Calculated properties

When Cu2CdIn2Se5 (Cm) is calculated with GAM, the formation energy per atom is -0.4 eV atom⁻¹.
When PtNb2S4Se2 (C2/m) is calculated with rVV10, the DOS within ~0.2 eV of EF is 0.189 states/eV per atom, the Hill-averaged shear modulus GH is 22.07 GPa, the VRH Young's modulus is 56.80 GPa and the ν_VRH is 0.287.
We ran TM on Zr2N2O (I4/mmm) and found that its computed energy gap is 1.7 eV.
When Ba2Mg3Ge (R-3m) is calculated with PBEsol, the wavenumber of the lowest-lying optical phonon at the Brillouin zone centre (negative if imaginary) is 73.26 cm-1.
We ran PBEsol on Na2RaSiS4 (I-42m) and found that its wavenumber of the lowest-lying optical phonon at the Brillouin zone centre (negative if imaginary) is 73.88 cm-1, its direction-averaged optical dielectric constant is 4.365, its long-wavelength index of refraction (isotropic average) is 2.089 and its birefringence n∥ − n⊥ relative to the optic axis is 0.054.
When K2Al2Se3S (P1) is calculated with PET-MAD-S 1.6 (machine-learned potential), the average volume per atom is 33 A^3/atom.
When BaSrScAsO6 (F-43m) is calculated with r2SCAN, the wavenumber of the lowest-lying optical phonon at the Brillouin zone centre (negative if imaginary) is 125.8 cm-1, the direction-averaged optical dielectric constant is 4.237, the long-wavelength index of refraction (isotropic average) is 2.058 and the birefringence n∥ − n⊥ relative to the optic axis is 0.000.
When VRh (Cmmm) (-0.8% uniaxial strain along [001]) is calculated with r2SCAN, the wavenumber of the lowest-lying optical phonon at the Brillouin zone centre (negative if imaginary) is 142.5 cm-1.
We ran HSE06 on Ca2HfZrGe2O10 (P-1) (remark: doubtful: the cells may differ in a second way, such as a distortion that only some of them made, so their differences needn't come from the stated change) and found that its average volume per atom is 13 A^3/atom.
We ran PBEsol on fluorite-type AuIn2 (remark: without LO-TO splitting) and found that its ω_max(Γ) is 120 cm-1.
When rock-salt SrO (Fm-3m) is calculated with PET-OMat-S (machine-learned potential), the average volume per atom is 18 A^3/atom. In experiments on it, the volume is 17.18 Å³/atom (diffraction).
We ran PBEsol on Ta2W3Ru2 intermetallic (R-3m) and found that its computed energy gap is 0.0 eV.
When L10 AgPd (P4/mmm) (1:1 superlattice) is calculated with SG4, the DOS within ~0.4 eV of EF is 0.623 states/eV per atom.
We ran r2SCAN on Mg2Cd2STe3 (Cm) (at 1 GPa) and found that its longest Mg bond length in the first coordination shell is 2.830 Å and its relative volume change is -2.216 %.
We ran OFR2 on L10 VIr (P4/mmm) (+1% biaxial strain in the (100) plane) and found that its DOS within ~0.2 eV of EF is 1.094 states/eV per atom, its average electron speed at the Fermi level is 4.419 10⁵ m/s, its strain energy is 4.642 meV/atom and its avg. in-plane stress (+ = tension) is 5.679 GPa.
When Nb6C2ON3 (Cm) is calculated with r2SCAN, the average volume per atom is 12 A^3/atom.
We ran HSE06+D3(BJ) on the hafnium tin oxide HfSnO4 (C2/m) and found that its computed energy gap is 4.2 eV.
When the scandium tungsten oxide Sc3WO (Pm-3m) is calculated with PBEsol, the formation energy per atom is -1.1 eV atom⁻¹.
We ran MACE-MPA-0 (machine-learned potential) on the magnesium zinc oxide Mg3Zn2O5 (C2/m) and found that its average volume per atom is 10 A^3/atom.
When MoIrZn intermetallic (P4mm) is calculated with r2SCAN, the bulk resistivity at room temperature is 18 μΩ cm.
We ran r²SCAN+rVV10 on Zr2Sn intermetallic (I4/mmm) (using the Ta2Sn cell parameters) and found that its DOS within ~0.2 eV of EF is 0.644 states/eV per atom and its average electron speed at the Fermi level is 3.660 10⁵ m/s.
We ran r2SCAN on Au2ZnSiSe4 (I-4) and found that its average volume per atom is 24 A^3/atom.
We ran vdW-DF-cx on MgCu2GeTe4 (I-42m) and found that its c44 is 23.22 GPa, its ν_VRH is 0.341, its longitudinal acoustic velocity (polycrystalline average) is 3.748 km/s, its polycrystalline shear wave velocity is 1.843 km/s and its Debye temperature from elastic constants is 200.1 K.
When IrCu8 (I4/mmm) (+0.75% uniaxial strain along [110]) is calculated with r2SCAN, the DOS within ~0.2 eV of EF is 0.434 states/eV per atom, the strain energy is 0.192 meV/atom and the uniaxial stress σ (positive in tension) is 0.598 GPa.